compound & symmetry & case & method & remark & result & lab value \\
\hline
La$_3$FeAl$_3$Si$_2$ (lanthanum iron aluminum silicide) & P31m, #157 & arsenic incorporated on the silicon sublattice, sublattice concentration 1/6 & WC & doubtful: it includes the strain energy of another functional's geometry & energy of substitution -1.2 eV & - \\
SSeTeZn$_3$ & Pm, #6 & antimony incorporated on the tellurium sublattice (site 1 of 2), sublattice concentration 1/4 & r2SCAN meta-GGA & - & theoretical maximum gap around the Fermi energy 0.794 eV; theoretical energy separation between the highest filled and lowest empty states 0.000 eV & - \\
MgZnSiO4 & C2/m & neutral Si vacancy, 28-atom cell, from the pure elements & DFT-LDA & doubtful: it includes the strain energy of another functional's geometry & E$_f$ 14.1 eV & - \\
Cr$_2$Co$_3$Ni$_3$ intermetallic & Fmmm, #69 & - & PET-OMat-S (machine-learned potential) & - & VRH shear modulus G 112.2 GPa; Young's modulus (Voigt–Reuss–Hill average) 276.4 GPa; highest Γ-point phonon frequency of the simulation cell 295.4 cm⁻¹; alloy formation enthalpy from the Pm$\bar{3}$m parent compounds CrNi$_3$ and CrCo$_3$ 19.96 meV per atom; Poisson's ratio (Hill) 0.232; longitudinal wave speed c$_L$ in a polycrystal 6.077 km s⁻¹ & - \\
Mn3Ge & P63/mmc & (10-11) surface, 6.0 Å film & PET-OMat-S (machine-learned potential) & - & surface energy 1.9 J/m² & - \\
ZrVTe$_4$ (zirconium vanadium telluride) & P2/m, #10 & - & r2SCAN+rVV10 & doubtful & mean density of states in a window of roughly ±0.2 eV centred on E$_F$ 0.369 states/eV per atom & - \\
W2CoPt & I4/mmm & (100) surface, 9.4 Å film & HSE03+SOC & - & work function Φ 4.5 eV & - \\
Mg$_3$N$_8$Si$_3$Y$_2$ & Pm, #6 & neutral native yttrium interstitial, supercell of 32 atoms & PBE0 & doubtful & theoretical maximum gap around the Fermi energy 1.723 eV & - \\
LaY$_3$S$_6$ (lanthanum yttrium sulfide) & P2$_1$/m, #11 & - & HSE06 hybrid DFT & - & E$_f$ -2.4 eV/atom & - \\
Mo$_3$Al$_8$ intermetallic & C2/m, #12 & - & vdW-DF2 & - & mean density of states in a window of roughly ±0.4 eV centred on E$_F$ 0.196 states/eV per atom & - \\
(11$\bar{2}$0)-oriented NiAs-type MgSe surface & - & film thickness 11.5 Å & r2SCAN meta-GGA & - & CBM depth below vacuum 3.3 eV & - \\
L12 Fe$_3$Pt & - & - & vdW-DF2 & - & mean density of states in a window of roughly ±0.4 eV centred on E$_F$ 1.338 states/eV per atom; spin polarization near E$_F$ -30.16 %; maximum local spin moment 2.581 Bohr magnetons & ordered moment = 2.7 μB (for Fe) \\
ordered InAs$_{0.75}$Sb$_{0.25}$ & P1, #1 & germanium incorporated on the antimony sublattice, sublattice concentration 1/4 & r2SCAN meta-GGA & - & energy of substitution 1.0 eV & - \\
Pb$_5$S$_5$SeSn & Pm, #6 & - & r2SCAN-L & doubtful: it includes the strain energy of another functional's geometry & alloy formation enthalpy from the P2/m parent compounds Pb$_5$SnS$_6$ and Pb$_5$SnSe$_6$ 0.400 meV per atom & - \\
RhPtNi2 & P4mm & (110) surface, 3.8 Å film & r2SCAN meta-GGA & doubtful: it includes the strain energy of another functional's geometry & surface energy 2.3 J/m² & - \\
1T-NbS$_2$ & P$\bar{3}$m1, #164 & silicon incorporated on the sulfur sublattice, x_Si = 2.78% & r2SCAN+D3(BJ) & doubtful: the cells may differ in a second way, such as a distortion that only some of them made, so their differences needn't come from the stated change & mean density of states in a window of roughly ±0.4 eV centred on E$_F$ 0.448 states/eV per atom & - \\